Calculated properties

PBEsol gives ordered MgS0.25Te0.75 [Cm, No. 8] a lowest zone-center optical phonon frequency (negative if imaginary) of 39.34 cm⁻¹. LDA predicts that HfVInC [P-3m1] (on the lattice of TiVInC) has a mean density of states in a window of roughly ±0.2 eV centred on E_F of 0.575 states/eV per atom. r²SCAN gives CaMgZn2Al intermetallic [I-4m2, No. 119] (+1.5% (001) biaxial strain) a lowest zone-center optical phonon frequency (negative if imaginary) of 102.2 cm⁻¹. HSE06 gives V6Ge2P [P-62m, No. 189] a mean density of states in a window of roughly ±0.2 eV centred on E_F of 0.726 states/eV per atom. HSE06 gives Ni5Al3 intermetallic [Cmmm, No. 65] (+1% (100) biaxial strain) a mean density of states in a window of roughly ±0.2 eV centred on E_F of 0.333 states/eV per atom, an E_strain of 1.385 meV per atom and an average in-plane normal stress (+ tensile, − compressive) of 2.034 GPa. r²SCAN gives Ag3NbSe2Te2 [Cmm2, No. 35] a static relative permittivity of 7. HSE06 gives ZrPtCu2 intermetallic [P4/mmm, No. 123] (remark: without LO-TO splitting) a highest optical phonon frequency at Γ of 198 cm⁻¹. HSE06 gives BeZn2STe2 [P6_3mc, No. 186] (-3% (11-20) biaxial strain) a theoretical E_g (direct) of 1.392 eV, an E_strain of 16.26 meV per atom and an average in-plane normal stress (+ tensile, − compressive) of -3.663 GPa. PBEsol predicts that Cd3Zn4Te7 (cadmium zinc telluride) [R3m, No. 160] (remark: doubtful) has a mean clamped-ion dielectric constant of 9.174, an isotropic average of the lattice thermal conductivity tensor at room temperature of 4.359 W/(m K), an in-plane (⊥ c) lattice thermal conductivity at room temperature of 4.668 W/(m K), a κ_L,c(300 K) of 3.743 W/(m K), a directionally averaged lattice thermal conductivity at room temperature without isotope scattering of 4.449 W/(m K) and a long-wavelength index of refraction (isotropic average) of 3.029. SevenNet-0 (machine-learned potential) gives VWPd2 intermetallic [Cmmm, No. 65] a volume per atom of 15 Å³ per atom. HISS gives Zn5SeTe4 [I-4m2] a theoretical E_gap of 2.5 eV. r2SCAN+rVV10 predicts that Sn2MoS2Se4 [P-3m1, No. 164] (remark: doubtful: two programs disagree under rVV10) has a volume per atom of 24 Å³ per atom. PET-MAD-S 1.6 (machine-learned potential) predicts that Mo2RhPt intermetallic [Pmmm, No. 47] has a lowest zone-center optical phonon frequency (negative if imaginary) of 117.8 cm⁻¹. PBEsol predicts that β-Ga2O3 [C2/m] (-2.4% biaxial strain in the (100) plane) has a theoretical E_gap of 2.3 eV. Measurements on unstrained Ga2O3 (C2/m) find a band gap of 4.8 eV (approximate). r²SCAN predicts that Hg3ZnSTe3 [R3m, No. 160] (+2.4% (11-20) biaxial strain) has a volume per atom of 32 Å³ per atom. SCAN0 predicts that YScAlN3 [P3m1] (+0.8% uniaxial strain along [1-100]) has a theoretical E_gap of 2.3 eV. HSE06 gives W3Ru intermetallic [Immm, No. 71] (keeping the V3Ru lattice) a mean density of states in a window of roughly ±0.2 eV centred on E_F of 0.515 states/eV per atom and an average electron speed at the Fermi level of 6.640 10⁵ m/s. HSE06+D3(BJ) gives ZrTiSe4 [P2/m] (-3% biaxial strain in the (100) plane) a mean density of states in a window of roughly ±0.2 eV centred on E_F of 0.115 states/eV per atom, an E_strain of 19.44 meV per atom and an average in-plane normal stress (+ tensile, − compressive) of -4.710 GPa. WC gives scandium(III) phosphate (ScPO4) [Cmmm, No. 65] a theoretical E_gap of 1.2 eV. As measured, ScPO4 (I41/amd) has an optical gap of 7.5 eV (powder, exciton peak in VUV luminescence excitation spectrum). HSE03 predicts that ZrPtPdMg intermetallic [F-43m, No. 216] has a B_0 of 144 GPa. SevenNet-0 (machine-learned potential) gives Li2AgPSe4 [I-42m, No. 121] a volume per atom of 24 Å³ per atom. BEEF-vdW predicts that BiAlO2S [P4mm, No. 99] has an electron band mass of 0.41 m₀. r²SCAN gives Lu6N3S2O [C2/m] a D_calc of 10.71 g/cm^3, a mean NN distance of 2.392 Å, a unit-cell parameter a of 6.004 Å, a lattice parameter b of 10.38 Å, a cell parameter along the c axis of 6.156 Å and a conventional unit cell angle β of 108.8 degrees. MACE-MPA-0 (machine-learned potential) predicts that HfPdIn intermetallic [Cmcm, No. 63] (remark: without LO-TO splitting) has a highest optical phonon frequency at Γ of 153 cm⁻¹. PBEsol gives Sr3SSe2 [Immm, No. 71] (remark: doubtful) an electron band mass of 0.38 m₀. PBEsol gives CsRbHOBr [P1, No. 1] (keeping the CsRbHOCl lattice) a lowest zone-center optical phonon frequency (negative if imaginary) of 20.37 cm⁻¹, a mean clamped-ion dielectric constant of 2.759 and a long-wavelength index of refraction (isotropic average) of 1.661. r²SCAN gives 2H-gallium monophosphide (+0.75% (10-10) biaxial strain) a cell parameter along the c axis of 6.384 Å, a D_calc of 4.082 g/cm^3, a mean NN distance of 2.361 Å, a distance from gallium to the closest atom in its first coordination shell of 2.361 Å, a longest center-to-vertex distance in the Ga coordination polyhedron of 2.382 Å and a lattice strain Δd/d_0 of the (10-10) planes of -0.376 %. When GaP (P63mc) is measured, a = 3.842, c = 6.335 Å (nanostructure, synchrotron X-ray diffraction). When unstrained GaP (F-43m) is measured, the density is 4.133 g/cm³ (single crystal). PET-MAD-S 1.6 (machine-learned potential) predicts that VNbRh6 intermetallic [P4/mmm, No. 123] has a G_VRH of 133.7 GPa, an E_VRH of 337.5 GPa, an elastic stiffness constant C11 of 434.1 GPa, an elastic stiffness constant C12 of 102.1 GPa, an elastic stiffness constant C13 of 173.1 GPa and an elastic stiffness constant C33 of 361.6 GPa. r2SCAN+rVV10 predicts that Ta2W3Mn intermetallic [R-3m, No. 166] has a volume per atom of 16 Å³ per atom. BEEF-vdW predicts that In2GaAl3Sb6 (indium gallium aluminum antimonide) [C222, No. 21] (remark: doubtful: it includes the strain energy of another functional's geometry) has a ΔH_f of -0.1 eV per atom. r²SCAN gives Cs2RbTlPd2S4 [Cm, No. 8] (sheared by +3.38% between the [001] and [010] axes) (remark: without LO-TO splitting) a highest optical phonon frequency at Γ of 318 cm⁻¹. r²SCAN predicts that InAl2As2Sb [Cm, No. 8] has a harmonic average of the effective mass of holes over crystal directions of 0.182 m₀ and a largest normal-mode wavenumber at the simulation cell's Brillouin-zone center of 355.8 cm⁻¹.